Computed values

[r2SCAN] A15 V3Sn, silver replacing vanadium, 1 in 24: lattice constant a = 4.947 Å, mean distance from the doped site to its 14 nearest neighbours = 2.938 Å, change in volume per atom = 0.754 %
[HSE06] Mg2LaZn4 [I4/mmm], (100) slab, 6.9 Å film (remark: doubtful: it includes the strain energy of another functional's geometry): surface energy = 1.07 J/m2
[HSEsol] AuCu6Sn5 [P-6m2], neutral Cu interstitial, 36-atom cell: density of states within about 0.4 eV of the Fermi level = 0.298 states/eV per atom
[PBEsol] La2FeGe4 [Amm2]: volume = 21.2 Å³/atom
[MS0] HfCu4Zn4 [I4/mmm], In substituting for Zn, 1 in 12: density of states within about 0.4 eV of the Fermi level = 0.317 states/eV per atom
[HSEsol] MgNi2Cu3 [R-3m], (0001) slab, 12.5 Å film (remark: doubtful: it includes the strain energy of another functional's geometry): surface energy = 1.27 J/m2
[BEEF-vdW] Pt2NiIn4 [R-3m], (10-11) slab, 3.6 Å film (remark: doubtful: it includes the strain energy of another functional's geometry): surface energy = 0.70 J/m2
[HSE06+D3(BJ)] orthorhombic CuGeO3, sulfur replacing oxygen (3-fold site), 1 in 18 (remark: not the ground state): theoretical widest gap near the Fermi level = 2.759 eV, theoretical gap between filled and empty levels = 2.759 eV, net spin moment of the cell = 6 μB, largest spin moment on one atom = 0.780 μB [lab value: undoped CuGeO3 (Pmma): optical gap 3.5 eV (roughly, at an unstated temperature, from the absorption edge)]
[PBEsol] CoPt2Ni4, film with its surfaces parallel to the (100) planes, about 8 Å thick (on the ordered crystal's own axes), with Fe for the outermost Pt: work function = 4.61 eV
[HSE06] U2MoWN8 [I4/mmm]: volume = 10.7 Å³/atom
[vdW-DF2] ZnAl2Se4 [I-42m], (101) slab, 4.9 Å film (remark: doubtful: it includes the strain energy of another functional's geometry): surface energy = 0.56 J/m2
[MS-B86bl] TiCrC [R3m], (11-20) slab, 7.4 Å film (remark: doubtful: it includes the strain energy of another functional's geometry): surface energy = 2.80 J/m2